Computed values

tetragonal Ca₂AuMg (space group #123), on the lattice of Ca2AuAg
functional: BLYP
theoretical band gap: 0.00 eV

CdTe, +1.5% shear strain between [110] and [001]
functional: DFT-LDA
theoretical band gap: 0.60 eV
measured: unstrained CdTe (F-43m): band gap 1.44 eV

Tl2ZrF6 (space group P-3m1)
functional: hybrid DFT (HSE06)
theoretical band gap: 6.05 eV

trigonal VTe₂ (space group #164), +1.2% shear strain between [1-100] and [0001]
functional: HSE06+D3(BJ)
theoretical band gap: 0.00 eV

tetragonal BAl₂PAs₂ (space group #119)
functional: HSE06@PBE
theoretical band gap: 1.42 eV

monoclinic Ca₅VO₆ (space group #12), -2% uniaxial strain along [010]
functional: r2SCANh
remark: not the ground state
theoretical band gap: 2.37 eV

InGa2P3 (space group P3m1)
functional: DD-PBE0
theoretical band gap: 1.50 eV

triclinic Ag₂Zn₂In₂Se₅S (space group #1)
functional: DFT (PBEsol)
remark: doubtful: it relaxed to a cell whose proportions differ from the given one's by over 8%
theoretical band gap: 0.00 eV

triclinic TiAgF₆ (space group #2)
functional: hybrid DFT (HSE06)
theoretical band gap: 2.58 eV

KSmTe2 (space group R-3m)
functional: hybrid DFT (HSE06)
remark: doubtful
theoretical band gap: 0.39 eV

monoclinic Sc₂InAlN₄ (space group #10), +1.2% uniaxial strain along [100]
functional: evGW0@PBEsol
theoretical band gap: 2.81 eV

hexagonal PdZn₃ (space group #194)
functional: HSE12s
theoretical band gap: 0.00 eV

tetragonal Cu₂ZnCl₄ (space group #111)
functional: MS-B86bl
theoretical band gap: 1.50 eV

tetragonal HfTiMnAu (space group #99), on the lattice of HfTiMnNi
functional: HSE03
theoretical band gap: 0.00 eV

Be2HgZnSe4 (space group Cm)
functional: DFT-LDA
theoretical band gap: 0.94 eV

tetragonal BaCa₃O₄ (space group #123)
functional: hybrid DFT (HSE06)
theoretical band gap: 3.35 eV

tetragonal TiCuAl₂ (space group #123), on the lattice of ScCuAl2
functional: HISS
theoretical band gap: 0.00 eV

cubic Ga₃AlN₄ (space group #215), +2.4% biaxial strain in the (001) plane
functional: DD-r2SCANH
theoretical band gap: 3.77 eV
measured: Ga3AlN4 (alloy, P63mc): band gap 3.95 eV (film, 106 nm, 300 K, spectroscopic ellipsometry)

monoclinic PdSeO₄ (space group #15), +1.2% uniaxial strain along [100]
functional: DFT (PBEsol)
theoretical band gap: 1.32 eV

InAl2As2P (space group P3m1)
functional: GW (G0W0 from HSE06)
theoretical band gap: 1.83 eV

tetragonal Ag₂MnGeS₄ (space group #82)
functional: HISS
theoretical band gap: 2.96 eV

Ge2Si3C3 (space group Pm)
functional: DFT-LDA
theoretical band gap: 0.00 eV

monoclinic Fe₂Ga₂Ge (space group #12)
functional: hybrid DFT (HSE06)
remark: not the ground state
theoretical band gap: 0.00 eV

orthorhombic PtAgCu₂ (space group #65)
functional: hybrid DFT (HSE06)
theoretical band gap: 0.00 eV

trigonal Hf₂ZrSeTe₅ (space group #156), at 2 GPa
functional: HSE06+D3(BJ)
theoretical band gap: 0.00 eV

tetragonal PbSi₇C₈ (space group #115)
functional: DD-RSH-CAM
theoretical band gap: 1.58 eV

trigonal Sn₄Cd₂SeTe₅ (space group #156)
functional: DFT-LDA
theoretical band gap: 0.00 eV

cubic NbRhSi (space group #216)
functional: hybrid DFT (HSE06)
theoretical band gap: 1.16 eV

trigonal Al₃As₂Sb (space group #156)
functional: rMGGAC
theoretical band gap: 1.41 eV

CdSnSb2 (space group I-42d), -1.2% biaxial strain in the (100) plane
functional: hybrid DFT (HSE06)
theoretical band gap: 0.21 eV

tetragonal CdZn₂S₃ (space group #119), +3% biaxial strain in the (001) plane
functional: DFT (PBEsol)
theoretical band gap: 1.51 eV

Mg3PtAu2 (space group P4/mmm)
functional: DFT (PBEsol)
theoretical band gap: 0.00 eV